- cubic TaCu₂In in Fm-3m, #225, (110) biaxial strain, ε = +1%: r2SCAN (remark: without LO-TO splitting) highest-frequency Γ mode without LO–TO splitting 185 cm-1
- cubic Ag₄HF₃ in Pm-3m, #221: r2SCAN (remark: without LO-TO splitting) highest-frequency Γ mode without LO–TO splitting 297 cm-1
- Pb5SnS2Te4 in Pm, -2.4% biaxial strain in the (100) plane: PET-OMAD-S (machine-learned potential) (remark: without LO-TO splitting) highest-frequency Γ mode without LO–TO splitting 181 cm-1
- hexagonal LaPdSn in P-62m, #189, uniaxial strain ∥ [11-20]: +4.5%: r2SCAN (remark: without LO-TO splitting) highest-frequency Γ mode without LO–TO splitting 165 cm-1
- tetragonal IrCu₈ in I4/mmm, #139: HSE06 (remark: without LO-TO splitting) highest-frequency Γ mode without LO–TO splitting 224 cm-1
- tetragonal BeTlAlSe₄ in I-4, #82: BEEF-vdW (remark: without LO-TO splitting) highest-frequency Γ mode without LO–TO splitting 454 cm-1
- hexagonal SrPdAs in P6₃/mmc, #194, cell parameters taken from SrPdP: PBEsol (remark: without LO-TO splitting) highest-frequency Γ mode without LO–TO splitting 289 cm-1
- orthorhombic HfZrCoNi in Amm2, #38: HSE12s (remark: without LO-TO splitting) highest-frequency Γ mode without LO–TO splitting 236 cm-1
- orthorhombic GaAlBSb₃ in C222₁, #20: PBEsol (remark: without LO-TO splitting) highest-frequency Γ mode without LO–TO splitting 533 cm-1
- monoclinic Ba₃SrPb₂S₈ in C2, #5: r2SCAN (remark: without LO-TO splitting) highest-frequency Γ mode without LO–TO splitting 310 cm-1
- rhombohedral Ni₂Cu₃ in R-3m, #166: r2SCAN (remark: without LO-TO splitting) highest-frequency Γ mode without LO–TO splitting 282 cm-1
- trigonal SnSiSSe₃ in P3m1, #156, cell parameters taken from SnGeSSe₃: r2SCAN+D3(BJ) (remark: without LO-TO splitting) highest-frequency Γ mode without LO–TO splitting 432 cm-1
- monoclinic LaSc₂F₃At₆ in Cm, #8: PET-MAD-S 1.6+D3(BJ) (machine-learned potential) (remark: without LO-TO splitting) highest-frequency Γ mode without LO–TO splitting 281 cm-1
- orthorhombic Ga in Cmcm, #63: PBEsol (remark: without LO-TO splitting) highest-frequency Γ mode without LO–TO splitting 193 cm-1 [experiment: Ga (Cmce): highest zone-centre phonon = 246 cm⁻¹ (Raman scattering)]
- tetragonal NaPVO₄ in I-4, #82, cell parameters taken from NaBVO₄: r2SCAN (remark: without LO-TO splitting) highest-frequency Γ mode without LO–TO splitting 1082 cm-1
- HfSi5C6 in R3, +3% biaxial strain in the (0001) plane: PBEsol (remark: without LO-TO splitting) highest-frequency Γ mode without LO–TO splitting 824 cm-1
- rhombohedral Cd₃Hg₂SSe₄ in R3m, #160: PBEsol (remark: without LO-TO splitting) highest-frequency Γ mode without LO–TO splitting 269 cm-1
- HfPt2S2Se4 in Cm: rVV10 (remark: without LO-TO splitting) highest-frequency Γ mode without LO–TO splitting 325 cm-1
- orthorhombic Cd₂HgS₂Te in Imm2, #44: PET-OMat-S (machine-learned potential) (remark: without LO-TO splitting) highest-frequency Γ mode without LO–TO splitting 255 cm-1
- Ag3SiF7 in Cm: PBEsol (remark: without LO-TO splitting) highest-frequency Γ mode without LO–TO splitting 696 cm-1
- tetragonal Cs₂SeCl₄Br₂ in I4/mmm, #139, (001) biaxial strain, ε = -3%: PBEsol (remark: without LO-TO splitting) highest-frequency Γ mode without LO–TO splitting 264 cm-1
- orthorhombic NbRuIrCo in Pmmm, #47, P = 3 GPa: r2SCAN (remark: without LO-TO splitting) highest-frequency Γ mode without LO–TO splitting 213 cm-1
- cubic BaSrCaFeO₆ in F-43m, #216: PBEsol (remark: without LO-TO splitting) highest-frequency Γ mode without LO–TO splitting 726 cm-1
- monoclinic Cd₆Te₅Se in Cm, #8: PBEsol (remark: without LO-TO splitting) highest-frequency Γ mode without LO–TO splitting 175 cm-1
- tetragonal Li₂AgPS₄ in I-42m, #121: r2SCAN (remark: without LO-TO splitting) highest-frequency Γ mode without LO–TO splitting 526 cm-1
- hexagonal Ca₃ZnAl₃In₂ in P-62m, #189: PBEsol (remark: without LO-TO splitting) highest-frequency Γ mode without LO–TO splitting 251 cm-1
- tetragonal HfIr₂Ga in I4/mmm, #139, -2.4% biaxial (001) strain at constant perpendicular cell length: HSE06 (remark: without LO-TO splitting) highest-frequency Γ mode without LO–TO splitting 223 cm-1
- monoclinic PbTe in P2₁/m, #11, P = 1.5 GPa: PBEsol (remark: without LO-TO splitting) highest-frequency Γ mode without LO–TO splitting 108 cm-1 [experiment: PbTe (Fm-3m) at ambient pressure: highest zone-centre phonon = 31.69 cm⁻¹ (300 K, zone-centre TO phonon)]
- monoclinic Ga₂AsSb in Cm, #8: PBEsol (remark: without LO-TO splitting) highest-frequency Γ mode without LO–TO splitting 254 cm-1
- TaNb2Au6 in R-3m, at 2 GPa: r2SCAN (remark: without LO-TO splitting) highest-frequency Γ mode without LO–TO splitting 188 cm-1
- hexagonal LiICl₂ in P6₃/mmc, #194: PET-OMat-S (machine-learned potential) (remark: without LO-TO splitting) highest-frequency Γ mode without LO–TO splitting 287 cm-1
- 1T-HfSe2 in P-3m1, at 6 GPa: rev-vdW-DF2 (remark: without LO-TO splitting) highest-frequency Γ mode without LO–TO splitting 232 cm-1